Co4GaGe3 (R3, No. 146), biaxially strained by +1% in the (11-20) plane / CHGNet 0.3.0 (machine-learned potential) / volume per atom: 13 Å³ per atom
In2SSe2 (P-3m1, No. 164), biaxially strained by -2% in the (0001) plane / r²SCAN+D3(BJ) / strain energy per atom: 8.617 meV atom⁻¹ / ⟨σ_∥⟩ (tension positive): -2.832 GPa
Pb3S2Se (P31m, No. 157) / DFT (PBEsol) / electron effective mass m*: 0.27 m_e
KTaS3 (R3c, No. 161) / DFT (PBEsol) / formation energy from the elements: -1.0 eV atom⁻¹
ordered Ge1.5Si1.5N4 (P-6, No. 174), biaxially strained by +0.5% in the (0001) plane / optB88-vdW / electron effective mass m*: 0.36 m_e
ordered ReS0.5Se1.5, 2D form / DFT (PBEsol) (remark: doubtful) / workfunction: 4.4 eV
ordered AlTe0.5Se0.25S0.25 (P3m1, No. 156) / PBE+D3(BJ) / hole conductivity effective mass (directional harmonic mean): 0.398 m_e
strontium titanate (P4mm, No. 99), pressure: 3 GPa / DFT (PBE) / calculated min. direct gap: 2.270 eV [experiment: SrTiO3 (cubic perovskite, Pm-3m) at ambient pressure: smallest direct gap = 3.77 eV (single crystal, 300 K, spectroscopic ellipsometry)]
ScGaP2 (R-3m, No. 166) / PET-MAD-S 1.6 (machine-learned potential) / bulk modulus K: 101 GPa
ordered Mg0.5Zn0.5Si0.5Ge0.5O3 (R3, No. 146), +1% axial strain along [0001] at fixed cross-section / DFT (PBE) / strain energy per atom: 0.763 meV atom⁻¹ / uniaxial stress (tension positive): 2.729 GPa
Na2MgGeO4 (Pmm2, No. 25) / DFT (PBEsol) / electron effective mass m*: 0.26 m_e
SnPbSi2Ge4 (I-4, No. 82), biaxially strained by +1% in the (001) plane / DFT (r2SCAN) / strain energy per atom: 1.718 meV atom⁻¹ / ⟨σ_∥⟩ (tension positive): 1.171 GPa
TlAlSSe (R3m, No. 160), biaxially strained by +1.5% in the (0001) plane / DFT (PBEsol) / unit cell dimension a: 3.710 angstrom / c-axis length: 22.36 angstrom / density: 6.400 g cm⁻³ / average nearest-neighbor distance ⟨d_NN⟩: 2.683 angstrom / shortest bond length from Se to its first coordination sphere: 2.572 angstrom / longest Se–neighbour distance in the first coordination sphere: 2.572 angstrom
InGaSe2, sheet / DFT-LDA (remark: doubtful) / E_vac − E_VBM: 5.9 eV
cesium lithium chromate (F-43m, No. 216) / AM05 / bulk modulus K: 35 GPa
Ir2Se3 (Pbcn), +1.5% biaxial strain in the (001) plane / DFT (PBEsol) / volume per atom: 18 Å³ per atom